Computed values

Calculations on the LiSbSe2(010) surface (No. 11) (14.4 Å slab) with PET-OMat-S+D3(BJ) (machine-learned potential) (remark: doubtful) yield a surface energy of 0.43 J/m^2.
Calculations on the CsKBr2(11-20) surface (No. 164) (9.4 Å slab) with HSE06@PBE yield a calculated energy band gap of 5.15 eV.
Calculations on the I_Te defect (site 4 of 4) in Sc4GeTe7 (No. 164) (1/21 substitution) with rev-vdW-DF2 (remark: doubtful: the moment doesn't fit the electron count, so bands are partly filled on this k-mesh) yield a calculated widest DOS gap near the Fermi level EF of 0.340 eV and a calculated E_gap (HOMO-LUMO) of 0.000 eV.
With r²SCAN, we obtain for the Ge_Al defect (site 1 of 2) in aluminum carbide (No. 12) (1-in-16 doping, with +1.2% equibiaxial strain parallel to (11-20)) (remark: doubtful: it includes the strain energy of another functional's geometry) an energy of substitution of 2.75 eV.
With PBEsol+D3(BJ), we obtain for Mg2ZnHgSeTe3 (No. 39) (remark: doubtful: it includes the strain energy of another functional's geometry) an E_form of -0.46 eV per atom.
Calculations on the Al_Si defect (6-fold site) in NbReSi (No. 157) (1/9 substitution) with r²SCAN+SOC (remark: doubtful: it includes the strain energy of another functional's geometry) yield an energy of substitution of 0.67 eV.
With GGA-PBE, we obtain for the neutral V_Al defect in Ga3AlO6 (No. 146) (vs. pure elements, 40 atoms/cell) (remark: doubtful: it includes the strain energy of another functional's geometry) a ΔEf of 12.18 eV.
With GGA-PBE, we obtain for the TaInS2(11-20) surface (No. 187) (9.8 Å slab) a workfunction of 4.09 eV.
Calculations on Al substituting for Si (5-fold site) in LaIrSi3 (I4mm) (16.7% Al) with GGA-PBE yield an a-axis length of 4.332 Å, a c-axis lattice parameter of 9.948 Å, a ⟨d⟩ from the doped site to its 5 NNs of 2.643 Å and a volumetric strain based on volume per atom of 1.769 %.
Calculations on the Co2PtSi6(10-10) surface (No. 164) (13.2 Å slab) with GGA-PBEsol yield a workfunction of 4.94 eV.
With HSE06@PBE, we obtain for a sheet of Janus SnSSe (No. 156) (2L) a calculated energy band gap of 1.46 eV. In experiments on SnSSe (alloy, P-3m1), the band gap is 1.59 eV (nanostructure, diffuse reflectance).
Calculations on the neutral V_In defect (site 1 of 3) in In3GaAs2Sb2 (No. 6) (supercell size: 32 atoms) with revPBE yield a DOS within ~0.4 eV of EF of 0.216 states/eV per atom.
With SevenNet-l3i5+D3(BJ) (machine-learned potential), we obtain for the zinc blende cadmium telluride(110) surface (No. 216) (11.7 Å slab) a surface energy of 0.36 J/m^2.
Calculations on the TiTa(100) surface (No. 65) (4.9 Å slab) with GGA-PBEsol yield a mean NN distance of 2.723 Å, a height difference between the highest and lowest nuclei in the film of 3.036 Å and a closest atom–atom distance of 2.707 Å.
Calculations on the Ta3Mo3N4(110) surface (No. 99) (8.5 Å slab) with GGA-PBEsol yield a workfunction of 3.61 eV.
Calculations on the WGeSi(010) surface (No. 65) (8.1 Å slab) with GGA-PBE yield a surface energy of 1.69 J/m^2.